Computed values

Compound; Symmetry; Case; Functional; Formation energy per atom [eV per atom]; measured
V7Ge; Im-3m; -; r2SCAN; -0.18; -
Nb5Sb4; I4/m; -; r2SCAN; -0.37; -
Pt2Ge3; Pnma; -; OFR2; -0.42; -
SrSi2; P4332; -; r2SCAN; -0.42; SrSi2 (I41/amd): formation enthalpy = -120.9 kJ/mol (298 K, Knudsen effusion mass spectrometry and weight loss)
Cu5S4; P-3m1; -; r2SCAN+rVV10; -0.23; -
Sr5Bi2O2; P4/mmm; -; HSE06; -1.80; -
AlPm3; P6_3/mmc; -; r2SCAN; -0.24; -
MgScB; P-3m1; -; r2SCAN; -0.45; -
SnAu2SrSe4; I222; -; HSE06+D3; -0.72; -
Ni5Co3; Cmmm; -; r2SCAN; 0.00; -
Mg3Sc4; I4/mmm; -; PBEsol; -0.03; -
V2ScK2RbO8; P-3m1; -; r2SCAN; -2.79; -
Mn3Cu3O8; C2/m; -; r2SCAN; -1.52; -
Sc7Mg48YLi8O64; I4/mmm; -; r2SCAN; -3.03; -
SnLiSbSe3; P2_1/c; -; r2SCAN+rVV10; -0.61; -
SnZn7Ca8O16; P1; spin-restricted; r2SCANh; -2.32; -
Al3PtMg3Ge2; P-62m; -; r2SCAN; -0.50; -
LiHoS2; R-3m; -; r2SCAN+rVV10; -2.15; -
PdOsSb6; Pn-3; -; r2SCAN; -0.21; -
Ta2SrO6; Imma; -; r2SCAN; -3.14; -
Cd4OS3; Pmn2_1; -; HSE06+D3; -0.80; -
beta-GeS2; P21/c; -; r2SCAN+rVV10; -0.39; formation enthalpy = -125 kJ/mol (at 298 K, by fluorine bomb calorimetry)
ULi4O5; I4/m; -; r2SCAN; -2.71; formation enthalpy = -2639.4 kJ/mol, or -2.7356 eV/atom (298.15 K, solution calorimetry)
η-Ti3N2; R-3m; no spin; r2SCAN; -1.67; -